Computed values

DFT (LDA) predicts that C-site B (next to 3 Mo and 3 Ta) in Ta2Mo5C3N4 [#187] (16.7% B doping) has a density of states within about 0.4 eV of the Fermi energy of 0.458 states/eV per atom.
DFT-HSE06 predicts that a neutral Cr vacancy in CrGe2F6 [P-1] (36-atom cell, from the pure elements) (remark: doubtful: it includes the strain energy of another functional's geometry) has a defect formation enthalpy ΔHf of 1.8 eV.
DFT-PBEsol gives a BiSO3F(010) slab [#11] (d_slab = 14.2 Å) a computed bandgap of 2.9 eV.
DFT-PBEsol predicts that an Au2PdSn(100) slab [#119] (d_slab = 8.2 Å) has a surface formation energy of 1.1 J/m^2.
optB88-vdW gives a neutral Ta antisite on the Hf site (site 1 of 2) in Hf2Ta3Mo3C8 [#1] (32-atom supercell, elemental reference states) (remark: doubtful: it includes the strain energy of another functional's geometry) a defect formation enthalpy ΔHf of 0.9 eV.
DFT-HSE06 gives Al-site Si (next to 8 Ag and 4 Al) in Ag5Al3 [#115] (on 1 of 12 sublattice sites) a density of states within about 0.4 eV of the Fermi energy of 0.230 states/eV per atom.
r2SCAN+rVV10 predicts that F substituting for O (site 4 of 4) in SrCaSn2O6 [Pmn21] (1 in 24) (remark: doubtful: it includes the strain energy of another functional's geometry) has a substitution energy of 0.3 eV.
MACE-MPA-0 (machine-learned potential) gives CdSn5O6 [Pm] (remark: doubtful: it includes the strain energy of another functional's geometry) a formation energy per atom of -1.3 eV per atom.
HISS predicts that Sr substituting for Ca in CaTi2O4 [Cmcm] (1 in 6) has a density of states within about 0.4 eV of the Fermi energy of 0.061 states/eV per atom.
DFT-r2SCAN gives Pd2ZnIn [P4/mmm] a density of states within about 0.4 eV of the Fermi energy of 0.364 states/eV per atom.
r2SCAN+rVV10 gives In-site Co (site 1 of 2) in In3Te4 [#166] (on 1 of 12 sublattice sites) a density of states within about 0.4 eV of the Fermi energy of 0.294 states/eV per atom.
WC gives Heusler NbCo2Al [#225] a density of states within about 0.4 eV of the Fermi energy of 0.474 states/eV per atom, a spin polarization near the Fermi level of 26.02 % and a maximum local spin moment of 1.020 μ_B. Experimentally, it has an ordered moment of 0.67 μB (for Co).